DFT results

crystal, symmetry, system, expt., method, remark, result
RbV3F10, Pmma, -, -, PBE+U, -, maximum atom-resolved spin moment 1.900 Bohr magnetons
Ta3Nb2C5, C2/m, -1% uniaxial strain along [010], -, PET-OMAD-S (machine-learned potential), -, "ΔE vs. the undeformed cell 1.209 meV per atom; uniaxial stress (+ tensile, − compressive) -3.420 GPa"
In3AlO6, R3, -, -, PBEsol, -, softest optical mode frequency at q = 0 (negative if unstable) 132.2 cm-1
Na6FeO4, P63mc, -, -, PBE+U, -, maximum atom-resolved spin moment 4.080 Bohr magnetons
cubic zinc telluride, -, -, "longitudinal speed of sound = 3.8 km/s (298 K), Debye temperature = 226 K (sphalerite, 0 K)", PET-OMat-S (machine-learned potential), -, polycrystalline longitudinal sound velocity 3.484 km/s; polycrystalline shear wave velocity 1.855 km/s; θD from the mean sound velocity 199.6 K
scandium orthoaluminate (ScAlO3), C2/m, ε_biax = +4.5% in the (001) plane, "unstrained ScAlO3 (Pnma): volume = 9.30 Å³/atom (293 K, diffraction)", PBEsol, -, atomic volume 12 A^3/atom
HgZnSSe, R3m, ε_biax = -1.5% in the (0001) plane, -, Stillinger-Weber (force field), -, ΔE vs. the undeformed cell 4.065 meV per atom; average in-plane stress (tensile positive) -1.798 GPa
zinc-blende gallium mononitride, -, -, "C11 = 285 GPa (4.7 K, picosecond acoustics); GaN (F-43m): Young's modulus = 293 GPa (film, Berkovich nanoindentation), C12 = 149 GPa (film, 515 nm, 295 K, surface Brillouin scattering), C44 = 157.7 GPa (film, 515 nm, 295 K, surface Brillouin scattering); GaN (P63mc): shear modulus = 123 GPa (isotropic average of measured elastic constants)", PBE, -, Hill-averaged shear modulus GH 101.2 GPa; VRH-averaged elastic modulus E 253.5 GPa; elastic modulus C11 251.6 GPa; elastic modulus C12 130.8 GPa; elastic modulus C44 142.9 GPa
Nb3MoCo12, P4/mmm, ε_biax = -1% in the (001) plane, -, SevenNet-0 (machine-learned potential), -, ΔE vs. the undeformed cell 1.566 meV per atom; average in-plane stress (tensile positive) -2.142 GPa
TiS2, P-3m1, +2.4% biaxial strain in the (0001) plane, -, PBE+D2, without LO-TO splitting, maximum zone-center phonon frequency (no LO-TO splitting) 343 cm-1
TiCrC, P3m1, keeping the TiWC lattice, -, PBE, -, electronic DOS in a window of about ±0.2 eV centered on the Fermi energy 0.902 states/eV per atom; mean carrier speed at the Fermi energy 1.811 10⁵ m/s; spin polarisation in the vicinity of the Fermi level -43.22 %; maximum atom-resolved spin moment 0.949 Bohr magnetons
Bi2S2Se, P-3m1, -, -, HSE06, -, calculated Eg (direct) 1.362 eV
TiTaC2, P2/m, "ε = +1.5% along [001], all other strain components zero", -, TPSS, -, electronic DOS in a window of about ±0.4 eV centered on the Fermi energy 0.293 states/eV per atom
Mn2HgTe3, I-4m2, -, -, PET-OMat-S (machine-learned potential), not the ground state, Hill-averaged shear modulus GH 12.24 GPa; VRH-averaged elastic modulus E 32.61 GPa; elastic modulus C11 52.64 GPa; elastic modulus C12 17.79 GPa; elastic modulus C13 27.57 GPa; elastic modulus C33 39.81 GPa
sodium bismuth disulfide (NaBiS2), Fdd2, -, -, PBE, -, atomic volume 25 A^3/atom
Y2ScAlN4, R-3m, -, -, r2SCAN, -, atomic volume 12 A^3/atom
potassium pentafluoromanganate(III) (K2MnF5), C2/m, -, -, PBE+U, -, maximum atom-resolved spin moment 3.830 Bohr magnetons
Co2Ni3Si10, Immm, -, -, r2SCAN, -, distance from Co to its farthest first-shell neighbor 2.307 Å
Ba2ZrNbO6, P4/mmm, -2% [100] uniaxial strain, -, MACE-MPA-0 (machine-learned potential), -, "ΔE vs. the undeformed cell 4.865 meV per atom; uniaxial stress (+ tensile, − compressive) -5.393 GPa"
BiScO3, P4mm, at 5 GPa, -, PBEsol, without LO-TO splitting, maximum zone-center phonon frequency (no LO-TO splitting) 648 cm-1
Bi2Al4O9, Pbam, ε_biax = +2% in the (001) plane, "Bi2Al4O9 (Pbam): a = 7.72, b = 8.108, c = 5.703 Å (rotating-crystal X-ray diffraction, on the paper's own axes); unstrained Bi2Al4O9 (Pbam): density = 6220 kg/m³", PBEsol, -, cell parameter a 7.846 Å; b 8.314 Å; unit-cell parameter c 5.656 Å; crystallographic density Dx 6.030 g/cc; average nearest-neighbor distance 1.864 Å; smallest first-neighbour distance of aluminum 1.755 Å
Mg2BiBr, R3m, -, -, PBE+D3(BJ), -, crystallographic density Dx 4.324 g/cc; average nearest-neighbor distance 2.782 Å; cell parameter a 4.797 Å; unit-cell parameter c 19.51 Å; ⟨d⟩ from the Bi site to its 4 NNs 2.765 Å
YBaCuFeO5, P4mm, ε_biax = -0.5% in the (001) plane, -, PBE, -, net spin moment 0.5 Bohr magnetons per atom
HoCoGa4, Cmcm, -, -, PBE, -, atomic volume 17 A^3/atom